Computed values

formula, symmetry, case, theory, remark, result, lab value
Cu4STe3, "P4mm, tetragonal", on the lattice of Fe4STe3, TM, -, calculated band gap 0.0 eV, -
LiAlC, "P63/mmc, hexagonal", -, PET-OMAD-S (machine-learned potential), -, formation energy 0.1 eV per atom, -
TiCo2Ni, I-4m2, -, r²SCAN, doubtful, lattice constant a 3.642 Å; lattice constant c 7.051 Å; density 7.970 g/cm³; mean distance to the nearest neighbour 2.534 Å, -
Hf2SnSiO8, "P2/m, monoclinic", -, r²SCAN, -, lattice constant a 4.636 Å; lattice constant b 3.095 Å; lattice constant c 9.362 Å; density 7.812 g/cm³; mean distance to the nearest neighbour 1.941 Å; β of the conventional cell 91.50 °, -
FePd2, "Pnma, orthorhombic", -, PBEsol, -, net magnetic moment 1.3 μB per atom, -
MgPtPd2, "P4/mmm, tetragonal", -, LDA+SOC, -, density of states within about 0.2 eV of the Fermi level 0.998 states/eV per atom; mean Fermi velocity 3.439 10⁵ m/s, -
CaIrPd, "Imma, orthorhombic", -, HSE06, "doubtful: the k-mesh, or the interpolation on it, may be too coarse", density of states within about 0.2 eV of the Fermi level 0.362 states/eV per atom, -
Sn4Ge10SiC, P1, -0.75% biaxial strain in the (001) plane, TM, -, calculated band gap 0.0 eV, -
ZrTe3, "P4/nmm, tetragonal", -, r²SCAN, -, volume 30 Å³ per atom, "ZrTe3 (P21/m): volume = 28.95 Å³/atom (293 K, diffraction)"
KNaBa2Br6, "R3, rhombohedral", -, PBEsol, -, calculated smallest direct gap 4.492 eV, -
Mg6RuS6O2, I4/mmm, -, r²SCAN, -, hole mass (harmonic mean over directions) 2.448 m_e, -
MgIn2SnAs4, "P1, triclinic", -, AM05, -, calculated band gap 0.0 eV, -
Cs2KVF7, P4/mbm, -, PBE+U, -, formation energy -3.1 eV per atom, -
TiNbMo3Al3, Pmm2, +3% shear strain between [100] and [001], r²SCAN, -, mean distance to the nearest neighbour 2.677 Å; shortest distance from Mo to its first shell of neighbours 2.638 Å; longest distance from Mo to its first shell of neighbours 3.382 Å, -
Cs2NaYbCl6, "Fm-3m, cubic", +2.4% biaxial strain in the (001) plane, PET-OMat-S (machine-learned potential), -, "energy relative to the unstrained cell 3.564 meV/atom; mean in-plane stress, positive in tension 0.700 GPa", -
CaNbVO6, "P-1, triclinic", P-1 order with 67% unlike pairs, r²SCAN, doubtful, hole mass (harmonic mean over directions) 2.918 m_e, -